rock salt indium monophosphide / GGA-PBEsol / mass density 5.945 g/cm^3 / average distance from each atom to its closest neighbor 2.731 Å / length of lattice vector a 5.461 Å / average distance from the P site to its 6 nearest neighbors 2.731 Å [expt.: InP (F-43m): density 4.79 g/cm³ (300 K)]
Nb2CrCN2 [Immm, #71] / GGA-PBE / calculated energy band gap 0.00 eV
manganese monotelluride [Cmcm, #63], -1% [010] uniaxial strain / GGA-PBEsol / total magnetic moment per atom 0.00 μ_B/atom
ordered GaP0.6As0.4 [R3m, #160], -4.5% [1-100] uniaxial strain / GGA-PBE / calculated energy band gap 0.47 eV [expt.: unstrained GaP0.6As0.4 (alloy, F-43m): band gap 2.1 eV (300 K)]
Mg2GeSiN4 [P2_1, #4], under biaxial strain of -1% in the (010) plane / PBE+D3 / hole conductivity effective mass (directional harmonic mean) 1.633 m_e
MgZnSe2 [Cm], -2.4% uniaxial strain along [001] / GLLB-SC / calculated energy band gap 3.20 eV
bismuth silicide (BiSi3) [Im-3m, #229], under biaxial strain of +2% in the (001) plane / r²SCAN / calculated energy band gap 0.00 eV
AuTe2I [Pmma, #51], +3% equibiaxial strain in (010), other strain components zero / PBE+D3(BJ) (remark: doubtful) / DOS near E_F (about ±0.2 eV) 0.127 states/eV per atom